Computed values

[DFT-r2SCAN] Sr2YAlO5 in Pbcn: mass per unit volume = 4.48 g/cm3, decomposition energy (negative if stable) = 17 meV/atom, cohesive energy (E_coh) = 6.20 eV per atom
[r2SCAN+U] CuPdO2 in Fmmm, #69: net spin moment = 0.00 μ_B/atom
[r2SCAN+rVV10] MgHg3O4 in C2, #5: E_f = -1.03 eV per atom
[r2SCAN+DMFT at 600 K with a fixed double counting, paramagnetic] Co3Pd9Te8 in R32, double counting: fixed, bands: r2scan, kelvin: 600: DMFT gap in the paramagnetic phase = 0.0 eV, maximum root-mean-square z component of the instantaneous local moment in DMFT = 1.44 Bohr magnetons
[DFT-r2SCAN] Ba4CuO4 in I4/mmm, #139, no spin: mass per unit volume = 6.14 g/cm3, cohesive energy (E_coh) = 5.02 eV per atom, electronic density of states at the Fermi level N(E_F) = 0.055 per eV per atom
[DFT-r2SCAN] LaYCrO6 in Cc, #9: mean atomic volume = 13.2 A^3/atom
[DFT-r2SCAN] Mg2CoNi3 in R-3m: site magnetic moment (max.) = 1.85 Bohr magnetons, μ_0M_s = 0.42 T, absolute spin polarisation at the Fermi level = 49 %, E(lowest non-FM order) − E(FM) = 93 meV per magnetic atom
[DFT-r2SCAN] Be2Mo2BN5 in R3m: mass per unit volume = 5.88 g/cm3, decomposition energy (negative if stable) = 83 meV/atom, cohesive energy (E_coh) = 5.82 eV per atom
[r2SCAN+rVV10] Cs2TlMnBr3Cl3 in I4/mmm, #139: mass per unit volume = 4.50 g/cm3, decomposition energy (negative if stable) = 45 meV/atom, cohesive energy (E_coh) = 3.20 eV per atom
[DFT-r2SCAN] VWCr2 in P-3m1, #164: mean atomic volume = 13.9 A^3/atom
[r2SCAN+rVV10] AlAsS3 in C2/m, #12: net spin moment = 0.00 μ_B/atom
[r2SCAN+U+rVV10] Ni2SnRuO6 in C2, #5: calculated lowest direct bandgap = 0.64 eV
[DFT-r2SCAN] Ga3ZrO6 in R-3m, #166: mass per unit volume = 5.20 g/cm3, decomposition energy (negative if stable) = 260 meV/atom, cohesive energy (E_coh) = 5.39 eV per atom, electronic density of states at the Fermi level N(E_F) = 0.21 per eV per atom
[r2SCAN+U] orthorhombic PrFeO3: mean atomic volume = 12.1 A^3/atom [measured: volume = 11.90 Å³/atom (diffraction)]
[DFT-r2SCAN] HfV2C in P4/nmm: bulk modulus = 172 GPa
[r2SCAN+rVV10] Ge3MoSe6 in P-1, #2: E_f = -0.39 eV per atom